DFT results

We ran PBEsol on Zr₄C₂TeSe (P-6m2, #187) and found that its bulk modulus B is 157 GPa.
When hcp nickel is calculated with SevenNet-0 (machine-learned potential), the isotropic shear modulus μ (Hill approximation) is 85.51 GPa, the polycrystalline Young's modulus (Hill) is 226.6 GPa, the C11 is 344.2 GPa, the C12 is 174.2 GPa, the C13 is 130.4 GPa and the C33 is 384.0 GPa. Experiment gives Ni (Fm-3m) a Young's modulus of 210 GPa (approximate). Experiment gives Ni (fcc, Fm-3m) a shear modulus of 76 GPa.
When Cu₂AgS₂O₁₀ (C2/m, #12) (-1% uniaxial strain along [010]) is calculated with r2SCAN, the lattice parameter a is 7.446 angstrom, the cell parameter along the b axis is 6.475 angstrom, the cell parameter along the c axis is 8.097 angstrom, the volumetric mass density is 4.260 g/cc, the ⟨dNN⟩ is 1.566 angstrom and the shortest S nearest-neighbour distance is 1.455 angstrom.
We ran rMS-RPBEl on NpOs2Si2 (I4/mmm) and found that its DOS near EF (about ±0.2 eV) is 1.821 states/eV per atom, its spin polarisation near the Fermi level is 70.85 % and its maximum atom-resolved spin moment is 3.296 μB.
When Cu₂SrSe₄ (I4₁/a, #88) (+3.6% biaxial strain in the (001) plane, other dimensions held) is calculated with r2SCAN, the ⟨dNN⟩ is 2.495 angstrom, the shortest Se nearest-neighbour distance is 2.368 angstrom and the longest Se bond length in the first coordination shell is 2.456 angstrom.
When Hg₂PbZn₃S₆ (P1, #1) (on the lattice of Zn3CdHg2S6) is calculated with MACE-MPA-0 (machine-learned potential), the bulk modulus B is 67 GPa.
We ran PET-MAD-S 1.6+D3(BJ) (machine-learned potential) on BaKTeF (P4/nmm, #129) and found that its V/N is 30.2 A^3/atom.
We ran LDA on Al2TeO6 (P-31m) and found that its V/N is 9.1 A^3/atom.
When NiLaGe (P6₃/mmc, #194) is calculated with TM (remark: doubtful: it includes the strain energy of another functional's geometry), the formation enthalpy is -0.72 eV per atom.
We ran r2SCAN on InAl2Sb3 (Imm2) and found that its V/N is 31.3 A^3/atom.
When AgRh₅P (P4/mmm, #123) is calculated with PET-OMat-S (machine-learned potential), the V/N is 14.6 A^3/atom.
When C34H44 (P-1) (at 4.5 GPa) is calculated with HSE06+D3, the calculated Eg^dir is 1.844 eV.
When rhombohedral aluminum carbide (R-3m, #166) (+3.6% shear strain between [1-100] and [11-20]) is calculated with HSE06, the calculated energy band gap is 1.87 eV. Measurements on unstrained Al4C3 (R-3m) find a band gap of 2.3 eV (single crystal, optical absorption).
When C₇H₈S (P2₁, #4) (at 6 GPa) is calculated with HSE06+D3, the lattice parameter a is 5.208 angstrom, the cell parameter along the b axis is 4.520 angstrom, the cell parameter along the c axis is 10.91 angstrom, the volumetric mass density is 1.612 g/cc, the ⟨dNN⟩ is 1.133 angstrom and the shortest H nearest-neighbour distance is 1.074 angstrom.
We ran N12 on Au3InSb2 (Cmcm) and found that its V/N is 23.0 A^3/atom.
We ran r2SCAN+rVV10 on SnTiMoS6 (P3m1) and found that its formation enthalpy is -0.93 eV per atom.
When Zn₂Cu₃Cd₃Ba₈ (P1, #1) is calculated with HSE06, the formation enthalpy is -0.14 eV per atom.
When Lu4Co2NiZn (R-3m) is calculated with HSE06, the DOS near EF (about ±0.2 eV) is 0.563 states/eV per atom, the isotropic shear modulus μ (Hill approximation) is 45.94 GPa, the polycrystalline Young's modulus (Hill) is 118.6 GPa, the C11 is 159.3 GPa, the C12 is 65.76 GPa and the C13 is 58.45 GPa.
When Sn₃Si₂ (R-3m, #166) (+2% biaxial strain in the (0001) plane) is calculated with r2SCAN, the strain along the (0001) plane normal is -0.822 %.
When ZrNaPO₅ (C2/c, #15) is calculated with HSE06, the calculated energy band gap is 5.94 eV.
When NiPd₃Mn₂ (C2/m, #12) (-2.4% uniaxial strain along [010], other dimensions held) is calculated with PBEsol, the DOS near EF (about ±0.2 eV) is 0.743 states/eV per atom, the spin polarisation near the Fermi level is -5.76 %, the maximum atom-resolved spin moment is 3.667 μB, the E_strain is 5.915 meV atom⁻¹ and the σ (uniaxial, tension positive) is -5.675 GPa.
We ran HSE12s on Pt₂HfS₂Se₄ (P3m1, #156) (at 0.5 GPa) and found that its calculated Eg^dir is 1.497 eV.
When Ni₃MoSi₅ (P3m1, #156) is calculated with OFR2 (remark: doubtful: it includes the strain energy of another functional's geometry), the formation enthalpy is -0.29 eV per atom.
We ran r2SCAN+rVV10 on Cu₂Ir₂Ru₃ (R-3m, #166) and found that its calculated energy band gap is 0.00 eV.
When Sc₃AsSeS (Imm2, #44) (-1.5% biaxial strain in the (001) plane, other dimensions held) is calculated with HSE12s, the calculated energy band gap is 0.00 eV.
When full-Heusler Co₂MnSi is calculated with TPSS, the formation enthalpy is -0.53 eV per atom. Experiment gives it a formation enthalpy of -169.6 kJ/mol (powder, 298 K, high-temperature direct synthesis calorimetry).
When YZr2Co2 (I4/mmm) is calculated with PBEsol, the V/N is 18.9 A^3/atom.
When Al₁₀RhCuNi₈ (I4/mmm, #139) (+1.5% biaxial strain in the (001) plane) is calculated with BEEF-vdW, the DOS near EF (about ±0.4 eV) is 0.418 states/eV per atom.
When Bi₂TaHf₃As₂ (P3m1, #156) (on the lattice of Hf3ZrBi2As2) is calculated with HSEsol, the calculated energy band gap is 0.00 eV.
When CdMgGe₂As₄ (P1, #1) is calculated with BEEF-vdW (remark: doubtful: it includes the strain energy of another functional's geometry), the formation enthalpy is -0.16 eV per atom.
We ran r2SCAN on GaTi₂C (R3m, #160) (+1% uniaxial strain along [1-100]) and found that its mean transverse normal strain is -0.180 %.
When Hf6NO (P3) is calculated with AM05 (remark: doubtful: it includes the strain energy of another functional's geometry), the energy difference ΔE with respect to the R-3 ordered configuration is 1.779 meV atom⁻¹.